Computed values

AlB5N4P2 (Cm) by PBE+D3(BJ) (remark: doubtful) -> hole effective mass (harmonic mean over directions) 0.435 mₑ
Al2SnO5 (Pnma) by PBE -> hole effective mass (harmonic mean over directions) 4.471 mₑ
antifluorite K2Se (Fm-3m) by PBEsol+SOC (remark: doubtful) -> hole effective mass (harmonic mean over directions) 2.818 mₑ
ScSi2VO8 (I-4m2) by RPBE -> hole effective mass (harmonic mean over directions) 2.393 mₑ
KSbS2 (C2/c) by r2SCAN -> hole effective mass (harmonic mean over directions) 0.890 mₑ
PbTi2SnO6 (Fm-3m) by PBEsol -> hole effective mass (harmonic mean over directions) 0.380 mₑ
Sn3S5Se (P3m1) by PBE+D3(BJ) -> hole effective mass (harmonic mean over directions) 0.548 mₑ, VRH shear modulus G 22.55 GPa, Young's modulus (Voigt–Reuss–Hill average) 55.81 GPa, C11 121.6 GPa, C12 32.25 GPa
ordered Sn0.5Si0.5O2 (Imm2) by PBE (remark: doubtful) -> hole effective mass (harmonic mean over directions) 3.237 mₑ
AgSbTi2O6 (R3) by PBEsol -> hole effective mass (harmonic mean over directions) 1.519 mₑ
Zn3S2Se (P3m1), at 6 GPa by PBE+D3 -> hole effective mass (harmonic mean over directions) 0.331 mₑ
YScGaN3 (P3m1) by mBJ -> hole effective mass (harmonic mean over directions) 0.821 mₑ
Hf5SiN8 (R-3m) by PBEsol (remark: doubtful) -> hole effective mass (harmonic mean over directions) 0.604 mₑ
ZnLa2O4 (I4/mmm), +1.12% shear strain between [110] and [001] by PBE -> hole effective mass (harmonic mean over directions) 0.678 mₑ
pyrophanite (MnTiO3) (R-3), -1.5% biaxial strain in the (0001) plane by r2SCAN -> hole effective mass (harmonic mean over directions) 2.599 mₑ, maximum local spin moment 4.416 Bohr magnetons, total energy per atom referenced to zero strain 5.978 meV/atom, average in-plane stress (tensile positive) -5.786 GPa [lab value: unstrained MnTiO3 (R-3): ordered moment = 4.529 μB (for Mn, 5 K, neutron powder diffraction)]
GeSi2N4 (Pm), uniaxial strain ∥ [001]: -1% by PBE -> hole effective mass (harmonic mean over directions) 1.155 mₑ, total energy per atom referenced to zero strain 0.970 meV/atom, σ (uniaxial, tension positive) -2.615 GPa
ordered W0.5Mo0.5Se2 (P-6m2) by rev-vdW-DF2 -> hole effective mass (harmonic mean over directions) 0.953 mₑ